Compound & Space group & Theory & Cell volume per atom [Å³/atom] & expt. \\
\hline
chalcopyrite CdSiAs2 & I-42d & PBE0 & 23.9 & - \\
FeOCl & Pmmn & rev-vdW-DF2 & 16.1 & volume 16.47 Å³/atom (diffraction) \\
L12 Pt3Y & Pm-3m & BLYP & 18.6 & volume 16.84 Å³/atom (diffraction) \\
Cr23C6 & Fm-3m & PBE+D3 & 9.9 & volume 10.41 Å³/atom (diffraction) \\